Calculated properties

1. Be₂TeO (#115): rMS-RPBEl volume 13.8 Å³ per atom
2. RuNbTa₂N₄ (#25): r²SCAN+SOC volume 10.7 Å³ per atom
3. SnGe₈C (#160): r²SCAN+rVV10 volume 21.6 Å³ per atom
4. PdLa₃Ba (#107): PBEsol volume 37.1 Å³ per atom
5. CsH2N (Cm), -1% biaxial strain in the (100) plane: r2SCAN volume 18.6 Å³ per atom
6. Hf₃C₂O (#164): HSE12s+SOC volume 12.3 Å³ per atom
7. TaTi₅ (#2): r2SCAN volume 17.4 Å³ per atom
8. Sr2HfSe4 (I4/mmm): SevenNet-l3i5 (machine-learned potential) volume 29.9 Å³ per atom
9. L12 Au₃Ni: HSE12s volume 15.8 Å³ per atom
10. hexagonal diamond Si (P63/mmc), +2% biaxial strain in the (11-20) plane: CAM-B3LYP volume 20.7 Å³ per atom [lab value: unstrained Si (Fd-3m): volume = 20.02 Å³/atom (diffraction)]
11. Ni₈CrV (#83): PBEsol volume 10.6 Å³ per atom
12. PdHf₂N (#160): BLYP volume 15.9 Å³ per atom
13. Y₂LaF₃At₆ (#8): PET-MAD-S 1.6+D3(BJ) (machine-learned potential) volume 30.3 Å³ per atom
14. CsRbLi2I4 (Imm2), +1% biaxial strain in the (100) plane: PBEsol volume 40.2 Å³ per atom
15. PtNiY₂C (#123): optB86b-vdW volume 17.5 Å³ per atom
16. TiTa₂N₃ (#194): r2SCAN volume 10.4 Å³ per atom
17. LaN (#194): AM05 volume 21.1 Å³ per atom [lab value: LaN (Fm-3m): volume = 18.62 Å³/atom (diffraction)]
18. Pt₃ZrS₄Se₄ (#156): HSE06+D3(BJ) volume 19.8 Å³ per atom
19. AuTa₄ (#87): EAM (force field) (remark: doubtful: it relaxed to a cell whose proportions differ from the given one's by over 8%) volume 18.3 Å³ per atom
20. ordered Hg₀.₅Zn₀.₅S (#160): r²SCAN0 volume 22.4 Å³ per atom
21. Ga₂AgRh₃ (#10): PBEsol (remark: doubtful: it relaxed to a cell whose proportions differ from the given one's by over 8%) volume 14.0 Å³ per atom
22. BiBaRb (#194): PBEsol volume 40.6 Å³ per atom
23. Pd8Te (I4/mmm), +2% uniaxial strain along [001]: PBEsol volume 15.2 Å³ per atom
24. ZrCu2Zn (Fm-3m): r2SCAN volume 14.6 Å³ per atom [lab value: volume = 14.75 Å³/atom (diffraction)]
25. ZnAgCu₂ (#6): PBEsol volume 13.3 Å³ per atom
26. coloradoite (HgTe): HSE06 volume 35.4 Å³ per atom [lab value: volume = 33.50 Å³/atom (diffraction)]
27. TeS₂ (#164), under biaxial strain of +1.5% in the (0001) plane: rev-vdW-DF2 volume 24.7 Å³ per atom
28. NbKO₃ (#99), uniaxial strain ε = -1% along [001]: HSE06 volume 12.9 Å³ per atom [lab value: unstrained NbKO3 (P4mm): volume = 12.98 Å³/atom (diffraction)]
29. TiNi2 (Fd-3m), -1.6% uniaxial strain along [001]: EAM (force field) volume 12.8 Å³ per atom
30. LiNi₅ (#123): rev-vdW-DF2 volume 11.0 Å³ per atom
31. InAgSTe (#24): PET-MAD-S 1.6 (machine-learned potential) volume 28.8 Å³ per atom
32. double perovskite TaScBa₂O₆: PET-OMat-S (machine-learned potential) volume 14.4 Å³ per atom